Calculated properties

At the rSCAN level, hexagonal ordered InGa0.5Al0.5S3 (P-6m2) shows a theoretical bandgap energy of 0.58 eV. According to PBEsol, tetragonal GaVO4 (gallium orthovanadate) (P-421m) (remark: doubtful) has a mean clamped-ion dielectric constant of 9.732 and a polarization-averaged long-wavelength refractive index of 3.120. According to PBE, monoclinic Be3 Cd1 O4 (Pm) (remark: doubtful: it includes the strain energy of another functional's geometry) has a formation enthalpy of -2.07 eV atom⁻¹. At the LDA level, rhombohedral Al1 Au1 Br4 (R-3m) shows a V/N of 23.8 Å3/atom. At the Stillinger-Weber (force field) level, rhombohedral ordered Cd0.25Zn0.75S0.25Se0.75 (R3m) (uniaxial strain ε = +2% along [1-100]) shows a V/N of 23.4 Å3/atom. At the PBE+D3(BJ) level, orthorhombic ordered W0.75Mo0.25Se1.5Te0.5 (Pmm2) shows a G_VRH of 42.29 GPa, an aggregate Young's modulus Y (VRH) of 100.6 GPa and a Poisson's ratio (Voigt–Reuss–Hill average) of 0.190. At the HSE06@PBE level, MgZnO2 (Cm) shows a theoretical bandgap energy of 3.60 eV. As measured, MgZnO2 (alloy, P63mc) has a band gap of 4.5 eV (film). According to PBEsol, trigonal Au1 Cl3 In2 (P-3m1) has a V/N of 26.3 Å3/atom. At the MACE-MPA-0 (machine-learned potential) level, CoFe (Cm) (+1.6% uniaxial strain along [100]) shows a strain energy per atom of 1.452 meV per atom and an axial stress under uniaxial loading (tensile positive) of 2.498 GPa. At the PET-MAD-S 1.6 (machine-learned potential) level, monoclinic ordered Ta0.4Nb0.6N (Cm) (biaxial ε∥ = -1%, (001) plane) shows a V/N of 10.7 Å3/atom. According to HSEsol, GeTiO4 (Cmmm) has a theoretical smallest valence-to-conduction band gap at the same k-point of 2.794 eV. According to HSE06, rhombohedral ordered LiTa0.5Nb0.5O3 (R-3) has a theoretical smallest valence-to-conduction band gap at the same k-point of 4.303 eV.